trigonal Cs3Sb2Br9 [P-3m1]; WC; cell volume per atom 36.5 A^3/atom [measured: volume 37.80 Å³/atom (diffraction)]
Chevrel-phase Mo₆LaSe₈; MACE-MPA-0 (machine-learned potential); cell volume per atom 21.5 A^3/atom
SrGaGeH [#156], -1% biaxial strain parallel to (10-10); PET-OMat-S+D3(BJ) (machine-learned potential); cell volume per atom 18.4 A^3/atom
MgHgZn₂O₄ [#156]; LDA; cell volume per atom 12.4 A^3/atom
BaSrHfTiO₆ [#129], -2.25% biaxial strain parallel to (001); PBEsol; cell volume per atom 12.8 A^3/atom
CdZnSe₂ [#156]; PET-OMat-S (machine-learned potential); cell volume per atom 26.7 A^3/atom
Sr₂HfZrO₆ [#123]; MACE-MPA-0+D3(BJ) (machine-learned potential); cell volume per atom 14.3 A^3/atom
NiCu₅Al₂ [#166]; MACE-MPA-0 (machine-learned potential); cell volume per atom 12.3 A^3/atom
body-centered cubic Au; r²SCAN+D3(BJ); cell volume per atom 17.5 A^3/atom [measured: Au (Fm-3m): volume 16.96 Å³/atom (diffraction)]
WMo₂N₃ [#187]; SevenNet-0 (machine-learned potential); cell volume per atom 10.2 A^3/atom
La₂TaNbO₈ [#5]; MACE-MPA-0 (machine-learned potential); cell volume per atom 14.2 A^3/atom
KLiTaNbO₆ [#146]; PW91; cell volume per atom 12.8 A^3/atom
WMo [#12]; PET-OMAD-S (machine-learned potential); cell volume per atom 15.5 A^3/atom
cubic perovskite KMgF₃, +2.4% biaxial strain parallel to (001); PET-OMAD-S (machine-learned potential); cell volume per atom 13.2 A^3/atom [measured: unstrained KMgF3 (Pm-3m): volume 12.70 Å³/atom (diffraction)]
Nb₂VMn₈Al [#156]; PBE; cell volume per atom 12.6 A^3/atom
CdAl₂SnO₆ [#187]; MACE-MPA-0 (machine-learned potential); cell volume per atom 12.8 A^3/atom
NaSb [#14]; PBEsol; cell volume per atom 29.1 A^3/atom [measured: volume 29.80 Å³/atom (diffraction)]
Sb₂NAs [#115]; SCAN; cell volume per atom 24.3 A^3/atom
CrTaO₄ [#65], -3% biaxial strain parallel to (001); PBE; cell volume per atom 10.6 A^3/atom
Pb₃Si₅C₄Ge₄ [#6]; PBEsol; cell volume per atom 17.4 A^3/atom
SiGe [#166], +0.5% biaxial strain parallel to (0001); GFN1-xTB (tight binding); cell volume per atom 23.3 A^3/atom
delta-Ni2Al3 [P-3m1]; PBEsol; cell volume per atom 13.5 A^3/atom
Sc₂TeSe [#156]; LDA; cell volume per atom 23.3 A^3/atom
rock-salt CaS [Fm-3m], -1.5% biaxial strain in the (001) plane; PBE+D3; cell volume per atom 22.4 A^3/atom [measured: unstrained CaS (Fm-3m): volume 23.03 Å³/atom (diffraction)]
FePt₂Ni₉ [#65], +1.5% biaxial strain parallel to (001); SevenNet-0 (machine-learned potential); cell volume per atom 11.8 A^3/atom
SnGe₂Te₃ [#139], at 6 GPa; PBEsol; cell volume per atom 25.0 A^3/atom
PbGe₅ [#4], +2% biaxial strain parallel to (001); PBE; cell volume per atom 24.8 A^3/atom
LuAlO₃ [#12]; PBE; cell volume per atom 11.7 A^3/atom
MnTe [#166]; LDA; cell volume per atom 22.4 A^3/atom [measured: MnTe (P63/mmc): volume 25.70 Å³/atom (300 K, diffraction)]
GeSiO4 [Cmmm], +3% uniaxial strain along [100]; PBEsol; cell volume per atom 8.9 A^3/atom
Cd₂Zn₆S₅Se₃ [#156], +1% biaxial strain parallel to (11-20); MACE-MPA-0 (machine-learned potential); cell volume per atom 23.2 A^3/atom
4H-Ge [P63/mmc]; GFN1-xTB (tight binding); cell volume per atom 24.4 A^3/atom [measured: Ge (Fd-3m): volume 22.63 Å³/atom (diffraction)]